Task: estimate the PBEsol result for tetragonal Pb₂CdS₃ [I4/mmm].
Answer: theoretical band gap 0.00 eV

Q: What does r2SCAN give for Ca2La2CuAgO8 [Amm2]?
A: The formation energy is -2.36 eV/atom.

Q: What does rVV10 give for triclinic C₂₄H₁₂Cl₄N₄O₂S₈ [P1̄] (at a pressure of 0.5 GPa) (remark: without LO-TO splitting)?
A: The top zone-centre optical mode is 3199 cm^-1.

Task: estimate the HSE06 result for monoclinic ordered Ba₀.₅Ca₁.₅ZnNAs [Pm].
Answer: photon energy at which the absorption coefficient reaches 10 μm⁻¹ 2.699 eV, reflectance (589 nm) 25.60 %, refractive index at 589 nm 3.048, extinction coefficient at 589 nm 0.033, refractive index at 193 nm 1.747 and extinction coefficient at 193 nm 1.587

Task: estimate the SG4 result for rocksalt gallium(III) phosphide.
Answer: formation energy -0.08 eV/atom
In the lab, GaP (zincblende, F-43m) shows a formation enthalpy of -102.5 kJ/mol, or -0.5312 eV/atom (300 K).

Q: What does PET-OMAD-S+D3(BJ) (machine-learned potential) give for AuCl3 [P21/c] (+4.5% shear strain between [001] and [010])?
A: The strain-induced change in total energy is 1.948 meV per atom and the shear stress τ is 0.599 GPa.

Task: estimate the PBEsol+DMFT result for orthorhombic Ni₂BiSbO₈ [Immm] (in the Fe₂BiSbO₈ lattice).
Answer: theoretical band gap 0.00 eV

Q: What does r2SCAN give for rhombohedral Mg₃CuO₄ [R3̄m]?
A: The theoretical band gap is 0.00 eV.

Task: estimate the HSE06 result for cubic RhFe₇ [Fm3̄m] (in the RhNi₇ lattice).
Answer: DOS within ~0.2 eV of EF 0.386 states/eV per atom, electron spin polarization in an energy window around EF -57.80 % and largest on-site spin moment 3.175 μ_B

Q: What does PBEsol give for tetragonal FeCo₂Ga₃ [P4/mmm] (+3% biaxial strain in (001), no Poisson relaxation)?
A: The total magnetic moment per atom is 0.03 μB/atom.

Q: What does r2SCAN give for hexagonal close-packed ruthenium metal?
A: The DOS within ~0.2 eV of EF is 0.786 states/eV per atom and the mean Fermi speed is 6.678 10⁵ m/s.

Q: What does SCAN give for orthorhombic Si₁₃C [Imm2] (remark: doubtful: the gap is so narrow that the bands may be crossed or inverted)?
A: The theoretical band gap is 0.08 eV.

Task: estimate the optPBE-vdW result for C15 PuNi₂ [Fd3̄m] (remark: doubtful: the cell is unstable against strain in DFT).
Answer: G_VRH 47.72 GPa, Young's modulus E in the Hill approximation 126.9 GPa, C11 178.3 GPa, C12 96.74 GPa, C44 53.02 GPa and ν (Hill average) 0.329

Task: estimate the PBEsol result for Sr2TcO4 [I4/mmm].
Answer: DOS within ~0.2 eV of EF 0.309 states/eV per atom

Q: What does LDA give for Co3Ni3Ge2Si4 [Pm] (at 16 GPa)?
A: The theoretical band gap is 0.00 eV.

Task: estimate the vdW-DF result for monoclinic NbReSe₄ [Pm].
Answer: harmonic mean of the directional hole effective masses 1.170 m_0

Q: What does PBEsol give for trigonal TlPtBiO₆ [P312] ((101̄0)-plane biaxial strain: +0.8%)?
A: The cell volume per atom is 13.4 Å3/atom.

Task: estimate the MACE-MPA-0 (machine-learned potential) result for tetragonal RbV₂S₂O [P4/mmm].
Answer: ΘD (elastic) 288.6 K

Q: What does evGW@r²SCAN give for H4Pb2CuO4I2 [P4mm]?
A: The theoretical band gap is 3.62 eV.

Q: What does SCAN+rVV10 give for Ca7In3O2 [Cmmm] (at 1.5 GPa)?
A: The DOS within ~0.4 eV of EF is 0.306 states/eV per atom.

Task: estimate the HSE06 result for trigonal NaGeBiTe₃ [P3m1] ([0001] axis strained uniaxially by +2%).
Answer: electron effective mass m* 0.18 m_0

Task: estimate the r2SCAN result for Ir3PtPd3Al [C2/c].
Answer: minimum optical phonon frequency ω_min at the Γ point (imaginary modes negative) 62.06 cm^-1

Q: What does PBEsol give for cubic Li₄HF₃ [Pm3̄m] (under uniaxial strain of +1.5% in the [111] direction, other dimensions fixed)?
A: The harmonic mean of the directional hole effective masses is 1.962 m_0, the strain-induced change in total energy is 0.764 meV per atom and the uniaxial normal stress (compression negative) is 2.044 GPa.

Q: What does TASK give for monoclinic Sc₄PSeS₂ [P2/m]?
A: The DOS within ~0.4 eV of EF is 0.429 states/eV per atom.

Task: estimate the MACE-MPA-0 (machine-learned potential) result for Fe5In [Cmmm].
Answer: bulk modulus K 151 GPa

Task: estimate the r2SCAN result for tetragonal HfMo₇ [P4/mmm].
Answer: theoretical band gap 0.00 eV

Task: estimate the r2SCAN result for trigonal Mg₄Hg₂STe₅ [P3m1] (at a pressure of 3 GPa).
Answer: cell parameter a 4.102 angstrom, unit cell dimension c 20.23 angstrom, mass density 6.580 g/cm³, average nearest-neighbor distance 2.867 angstrom, minimum distance from Te to its nearest neighbors 2.900 angstrom and longest Te–neighbour distance in the first coordination sphere 3.021 angstrom

Task: estimate the PET-MAD-S 1.6 (machine-learned potential) result for orthorhombic Ga₂AlP₂As [Pmm2].
Answer: ΘD (elastic) 403.8 K

Task: estimate the r2SCAN result for trigonal bismuth(III) selenide [P31c] ((101̄0)-plane biaxial strain: +1%).
Answer: cell volume per atom 31.2 Å3/atom
When unstrained Bi2Se3 (R-3m) is measured, the volume is 28.38 Å³/atom (diffraction).

Q: What does HSE06 give for Pd4Ag2MgZn [P4/mmm] (remark: without LO-TO splitting)?
A: The top zone-centre optical mode is 292 cm^-1.

Q: What does r2SCAN give for Nb2NiSb [P21/m]?
A: The mass density is 8.791 g/cm³, the average nearest-neighbor distance is 2.538 angstrom, the cell parameter a is 5.592 angstrom, the lattice parameter b is 3.745 angstrom, the unit cell dimension c is 6.955 angstrom and the angle β between the conventional lattice vectors a and c is 108.2 degrees.

Task: estimate the r2SCAN result for BaCuPTe4 [I-4].
Answer: theoretical lowest direct bandgap 0.847 eV